Calculated properties

According to GGA-PBE, Sc2PbZrO6 (space group Pmn21, orthorhombic) (+4.5% [100] uniaxial strain, lateral dimensions fixed) (remark: doubtful) has an electron effective mass m* of 2.45 m₀. According to GGA-PBE, BiCu2InO4 (space group P2/m, monoclinic) has an electron effective mass m* of 0.57 m₀. At the r²SCAN level, Na4MoWO8 (space group F-43m) (+2.4% uniaxial strain along [110], other dimensions held) (remark: doubtful) shows an electron effective mass m* of 7.89 m₀. According to LDA, cubic SrTiO3 (under 20 GPa) has an electron effective mass m* of 0.48 m₀. Experimentally, SrTiO3 (Pm-3m) has an electron mass of 1.5 mₑ (a cyclotron mass, at a low temperature, by quantum oscillations, on electron-doped single crystals). At the LDA level, PbBr2 (space group P42/mnm, tetragonal) (remark: doubtful) shows an electron effective mass m* of 0.46 m₀. According to LDA, YGaAl2N4 (space group C2/m) (-1% uniaxial strain along [100]) has an electron effective mass m* of 0.43 m₀. At the GGA-PBE level, In2GaAl2P5 (space group Cm) shows an electron effective mass m* of 0.12 m₀. At the GGA-PBEsol level, Zr3Si3N8 (space group P-6, hexagonal) shows an electron effective mass m* of 0.47 m₀. At the r²SCAN level, Zn4Ta2O9 (space group P-3c1) (-1.5% biaxial strain in the (0001) plane, other dimensions held) shows an electron effective mass m* of 0.60 m₀. According to GGA-PBE, a sheet of Al2NCl has an electron effective mass m* of 0.70 m₀. According to GGA-PBE, MgZn3SnO6 (space group R3m, rhombohedral) (+1% [1-100] uniaxial strain, lateral dimensions fixed) (remark: doubtful: the gap is so narrow that the bands may be inverted) has an electron effective mass m* of 0.12 m₀. At the mBJ level, RuSbAs (space group Pmn21) (remark: doubtful: the gap is so narrow that the bands may be inverted) shows an electron effective mass m* of 0.77 m₀. At the GLLB-SC level, ZrSi3O8 (space group Fmm2, orthorhombic) ((100) biaxial strain, ε = +1.5%) shows an electron effective mass m* of 1.09 m₀. According to GGA-PBEsol, BiNbO4 (space group Cmmm, orthorhombic) has an electron effective mass m* of 0.51 m₀. At the r²SCAN+D3(BJ) level, alpha-NaOH (space group Cmcm) shows an electron effective mass m* of 0.52 m₀. According to GGA-PBEsol, Ge3HfO8 (space group Immm, orthorhombic) (+1.5% [010] uniaxial strain, lateral dimensions fixed) has an electron effective mass m* of 0.26 m₀.